formula	symmetry	system	measured	functional	remark	calculated band gap E_g [eV]
K2LiRhF6	Fm-3m, #225	-	-	DFT-r2SCAN	-	2.52
Zr2TaGe6	C222, #21	-	-	MS0	-	0.00
In5AlAs4Sb2	P3m1, #156	-	-	r²SCANh	-	0.26
FeGaO4	P2_1/c, #14	-	-	DFT-r2SCAN	not the ground state; doubtful: the gap is so narrow that the bands may be crossed or inverted	0.06
BaSn2Te3	P-3m1	-1.2% uniaxial strain along [0001]	-	DFT-r2SCAN	-	0.80
Cs2CuAuCl2Br4	I4/mmm, #139	-	-	DFT (LDA)	-	0.86
CuZrF6	P-1, #2	-	-	LDA (VWN)	-	0.00
C2Cl16Si6	P-1, #2	P = 3 GPa	-	rVV10	-	4.11
BaTi2O5	C2/m, #12	-	BaTi2O5 (C2): band gap 3.4 eV (single crystal, optical absorption edge)	DFT-HSE06	-	3.32
chalcopyrite ZnGeAs2	-	+2% isotropic strain within the (100) plane	unstrained ZnGeAs2 (chalcopyrite, I-42d): band gap 1.15 eV (300 K)	DFT-HSE06	-	0.79
Ca4HgPb2	R-3m, #166	-	-	DFT-HSE06	doubtful: the gap is so narrow that the bands may be crossed or inverted	0.04
MoReS2Te2	P-6m2	-	-	rev-vdW-DF2	-	0.00
Rb2NaTa3Se9	P-3m1, #164	-	-	vdW-DF-C09	-	0.00
KBiSSe	P2/m, #10	-	-	r²SCANh	-	2.02
BiSb3S3	R-3m, #166	(0001) in-plane biaxial strain of +2%, no out-of-plane cell relaxation	-	rVV10	-	0.00
In2Te	Cm, #8	-	-	DFT-HSE06	-	0.00
LaFe2AlO6	P4/mmm	-	-	HSEsol	-	0.00
Ca8Ni3Pt	Pm, #6	uniaxially strained by -2.4% along [001], zero transverse strain	-	DFT-PBEsol	-	0.00
SnPt2S3Se3	P3m1, #156	(0001) in-plane biaxial strain of -2.4%, no out-of-plane cell relaxation	-	evGW0@r²SCAN	-	1.33
C6Al2Cl10N2S4	P-1, #2	P = 1.5 GPa	-	HSE06+D3	-	1.52
ordered PbZr0.5Ti0.5O3	Pmm2, #25	+1.5% isotropic strain within the (001) plane	-	DFT (LDA)	-	2.24
Bi3SbSe2Te4	Pm, #6	-1% isotropic strain within the (010) plane	-	r²SCAN50	-	2.08
In	R-3m, #166	-	In (phase not stated): band gap 0 eV (a metal, no gap)	DFT-HSE06	-	0.00
Hf4CrC2N3	I4mm, #107	using the Ti4CrC2N3 cell parameters	-	HSEsol	-	0.00